{"formula": "Ni2GaSnAl", "sg": "P2/m", "case": "1 + 1 superlattice", "xc": "LDA", "average DOS within approximately ±0.4 eV of the Fermi level [states/eV per atom]": 0.261}
{"formula": "CaIrPtSiGe", "sg": "No. 25", "case": "superlattice with 1/1 periodicity", "xc": "PBEsol", "formation enthalpy [eV/atom]": -0.86}
{"formula": "MgLa2CoCd", "sg": "No. 123", "xc": "mBEEF", "volume [Å³ per atom]": 26.8}
{"formula": "MnVRh2", "sg": "P4/mmm", "case": "3 + 3 superlattice", "xc": "PBEsol", "remark": "not the ground state; doubtful", "magnetic moment [μ_B/atom]": 0.77}
{"formula": "TiW2N", "sg": "P4/nmm", "xc": "HSE06", "remark": "doubtful: the cell isn't fully relaxed", "volume [Å³ per atom]": 12.8}
{"formula": "rock-salt GaTe", "sg": "Fm-3m", "xc": "HSE06", "remark": "doubtful: it includes the strain energy of another functional's geometry", "formation enthalpy [eV/atom]": -0.24, "measured": "GaTe (C2/m): formation enthalpy = -78 kJ/mol (298 K, calorimetry)"}
{"formula": "MgGeSbAs", "sg": "I212121", "case": "1 + 1 superlattice", "xc": "PBEsol", "remark": "doubtful: the gap is so narrow that the bands may be inverted", "CBM effective mass [m_0]": 0.04}
{"formula": "LiAuS", "sg": "No. 63", "xc": "HSE06", "calculated Eg [eV]": 1.98}
{"formula": "NaAgCdSe2", "sg": "No. 156", "xc": "RPA@r²SCAN", "formation enthalpy [eV/atom]": -0.74}
{"formula": "Sc2InAlN4", "sg": "No. 6", "xc": "LAK", "CBM effective mass [m_0]": 0.28}
{"formula": "TaRu2In", "sg": "No. 225", "xc": "HSE12s", "volume [Å³ per atom]": 15.6}
{"formula": "AuO", "sg": "No. 12", "xc": "HSE06+D3(BJ)", "median optical transition energy [eV]": 3.269}
{"formula": "Nb2Ti2MoWCo2", "sg": "P4mm", "case": "1 + 1 superlattice", "xc": "PET-OMat-S (machine-learned potential)", "K0 [GPa]": 181}
{"formula": "ZnCdTi2O6", "sg": "No. 146", "case": "superlattice with 1/1 periodicity", "xc": "MACE-MPA-0+D3(BJ) (machine-learned potential)", "Debye temperature (elastic) [K]": 503.0}
{"formula": "BaSrCuO3", "sg": "Pmmn", "case": "2 + 2 superlattice", "xc": "HSE06", "volume [Å³ per atom]": 15.7}
{"formula": "Bi2Se2ICl", "sg": "No. 156", "case": "superlattice with 2/2 periodicity", "xc": "r²SCAN+D3(BJ)", "volume [Å³ per atom]": 32.2}
{"formula": "LaNiSnSi", "sg": "No. 63", "xc": "HSE06", "remark": "doubtful: it includes the strain energy of another functional's geometry", "formation enthalpy [eV/atom]": -0.82}
{"formula": "Pd2Pt2NiCu3", "sg": "No. 123", "case": "superlattice with 2/2 periodicity", "xc": "HSE06", "average DOS within approximately ±0.4 eV of the Fermi level [states/eV per atom]": 0.377, "spin polarisation of the electronic states near the Fermi level [%]": -17.65, "maximum site-projected spin moment [μB]": 1.347}
{"formula": "TiGe", "sg": "No. 62", "xc": "r²SCAN", "volume [Å³ per atom]": 16.0}
{"formula": "Co6NiPt", "sg": "No. 123", "case": "superlattice with 2/2 periodicity", "xc": "HSE12", "calculated Eg [eV]": 0.00}
{"formula": "Ge2SnPbC2", "sg": "Pmm2", "case": "2 + 2 superlattice", "xc": "HSE06", "remark": "doubtful: the cells may differ in a second way, such as a distortion that only some of them made, so their differences needn't come from the stated change", "formation enthalpy [eV/atom]": 0.91}
{"formula": "Rh2AlIn", "sg": "No. 164", "case": "superlattice with 3/3 periodicity", "xc": "MACE-MPA-0 (machine-learned potential)", "formation enthalpy [eV/atom]": -0.73}
{"formula": "inverse Heusler Fe2CoGe", "xc": "PET-OMat-S (machine-learned potential)", "polycrystalline P-wave velocity [km s⁻¹]": 6.003, "shear sound speed (polycrystalline) [km s⁻¹]": 3.122, "Debye temperature (elastic) [K]": 458.6}
{"formula": "PuGa2", "sg": "P6/mmm", "xc": "PBEsol", "volume [Å³ per atom]": 19.2}
{"formula": "chalcopyrite ZnSiAs2", "sg": "No. 122", "xc": "HSE06", "calculated Eg [eV]": 1.82, "measured": "band gap = 1.7 eV"}
{"formula": "Cu4Ge2Se3S3", "sg": "No. 25", "case": "superlattice with 1/1 periodicity", "xc": "PET-OMAD-S (machine-learned potential)", "formation enthalpy [eV/atom]": -0.30}
{"formula": "Nb2V2CrMoAl2", "sg": "No. 6", "case": "superlattice with 1/1 periodicity", "xc": "PBEsol", "spin polarisation of the electronic states near the Fermi level [%]": -2.53, "maximum site-projected spin moment [μB]": 0.249}
{"formula": "WIr2Pt2", "sg": "No. 85", "case": "superlattice with 2/2 periodicity", "xc": "r²SCAN", "average DOS within approximately ±0.4 eV of the Fermi level [states/eV per atom]": 0.816}
{"formula": "TaFeNi2", "sg": "P4/mmm", "xc": "PBEsol", "formation enthalpy [eV/atom]": -0.27}
{"formula": "Po3Bi2", "case": "isolated sheet, 2L, θ = 180°, Po aligned over a deeper Po atom", "xc": "rev-vdW-DF2", "remark": "doubtful", "CBM depth below vacuum [eV]": 4.72}
{"formula": "LuScSe4", "sg": "No. 129", "case": "superlattice with 4/4 periodicity", "xc": "PBEsol", "average DOS within approximately ±0.4 eV of the Fermi level [states/eV per atom]": 0.168}
{"formula": "Ir3PtCoNi", "sg": "No. 7", "case": "superlattice with 2/2 periodicity", "xc": "PBEsol", "volume [Å³ per atom]": 13.3}